Task: estimate the r²SCAN result for MgTa₂O₆ [P4̄2₁m] (remark: doubtful: it includes the strain energy of another functional's geometry).
Answer: formation energy -3.11 eV per atom

Task: estimate the rev-vdW-DF2 result for Pd₆GeSi₂ [P6̄].
Answer: density of states within about 0.2 eV of the Fermi level 0.221 states/eV per atom

Task: estimate the PW91 result for Ba₂CuTe₃ [P6̄].
Answer: density of states within about 0.2 eV of the Fermi level 0.939 states/eV per atom

Q: What does PET-OMat-S (machine-learned potential) give for PdRuSi [P6̄2m]?
A: The elastic constant C44 is 107.1 GPa, the Poisson's ratio (Hill average) is 0.378, the longitudinal speed of sound in a polycrystal is 5.431 km/s, the transverse speed of sound in a polycrystal is 2.404 km/s and the elastic Debye temperature is 333.8 K.

Task: estimate the PBE+SOC result for Sn₃Ge₂Si [Imm2] (remark: doubtful: the gap is so narrow that the bands may be crossed or inverted).
Answer: calculated smallest direct gap 0.037 eV

Task: estimate the GGA-PBEsol result for ordered MnS₀.₅Te₀.₅ [P3m1] (remark: not the ground state).
Answer: net magnetic moment 2.39 μB per atom

Q: What does r²SCAN give for Ru?
A: The density of states within about 0.2 eV of the Fermi level is 0.758 states/eV per atom and the mean Fermi velocity is 7.133 10⁵ m/s.

Task: estimate the DFT-LDA result for ZnSnGe₂O₄ [I4mm].
Answer: hole mass (harmonic mean over directions) 0.838 m_e, shear modulus (Hill average) 28.30 GPa, Young's modulus (Hill average) 75.57 GPa, elastic constant C11 121.7 GPa and elastic constant C12 117.9 GPa

Task: estimate the GGA-PBEsol result for Hf₂V₃N₅ [R3̄m].
Answer: lattice constant a 3.025 Å, lattice constant c 36.40 Å, density 10.01 g/cm³, mean distance to the nearest neighbour 2.115 Å, shortest distance from N to its first shell of neighbours 2.071 Å and longest distance from N to its first shell of neighbours 2.210 Å

Task: estimate the GGA-PBEsol result for Na₃AsSe₃ [P2₁3] (+1.2% (001) biaxial strain).
Answer: mean electron effective mass 2.66 electron masses

Task: estimate the r²SCAN result for smithsonite (ZnCO₃) [R3̄c] (under 20 GPa).
Answer: mean electron effective mass 0.80 electron masses

Q: What does GGA-PBE give for ordered Sn₀.₅Ge₀.₅ [Imm2]?
A: The volume is 30.1 Å³ per atom.

Task: estimate the GFN1-xTB (tight binding) result for MoSSe [P3m1] (+0.75% biaxial strain in the (0001) plane) (remark: doubtful: it relaxed to a cell whose proportions differ from the given one's by over 8%).
Answer: volume 19.3 Å³ per atom

Q: What does PET-MAD-S 1.6 (machine-learned potential) give for LiAgGeS₃ [P2₁]?
A: The lowest optical phonon at the zone centre (negative if imaginary) is 37.86 cm⁻¹.

Q: What does DFT-LDA give for TiTaWMo [Cmm2] (+1.6% (010) biaxial strain)?
A: The volume is 15.9 Å³ per atom.

Task: estimate the GGA-PBEsol result for WCl₂Br₂ [Cm] (under 3 GPa).
Answer: calculated band gap 0.00 eV

Task: estimate the SevenNet-0 (machine-learned potential) result for NiSi [Pmmn] (+3.6% (010) biaxial strain) (remark: doubtful: it relaxed to a cell whose proportions differ from the given one's by over 8%).
Answer: lowest optical phonon at the zone centre (negative if imaginary) 138.2 cm⁻¹

Q: What does GGA-PBE give for ordered Hf₀.₄Ti₀.₆N [I4/mmm]?
A: The lattice constant a is 3.107 Å, the lattice constant c is 21.88 Å, the density is 8.972 g/cm³, the mean distance to the nearest neighbour is 2.117 Å, the shortest distance from N to its first shell of neighbours is 2.048 Å and the longest distance from N to its first shell of neighbours is 2.344 Å.

Task: estimate the r²SCAN result for HfSn₂GeO₈ [P2/m].
Answer: calculated smallest direct gap 1.867 eV

Q: What does optB88-vdW give for HfCoGa₅ [P4/mmm] (+0.5% (001) biaxial strain)?
A: The volume is 16.5 Å³ per atom.

Q: What does GGA-PBEsol give for NaAu [Fd-3m]?
A: The volume is 19.5 Å³ per atom.

Task: estimate the GGA-PBE result for FeNiSi2 [P21] (-4.5% biaxial strain in the (001) plane, other dimensions held).
Answer: energy relative to the unstrained cell 80.41 meV/atom and mean in-plane stress, positive in tension -28.78 GPa

Task: estimate the PET-OMat-S (machine-learned potential) result for ScAlO3 perovskite [Pnma] (+1.5% biaxial strain in the (010) plane).
Answer: volume 9.7 Å³ per atom
As measured, unstrained ScAlO3 (Pnma) has a volume of 9.30 Å³/atom (293 K, diffraction).

Task: estimate the MACE-MPA-0 (machine-learned potential) result for Cd₂ZnTe₃ [P3m1].
Answer: bulk modulus 37 GPa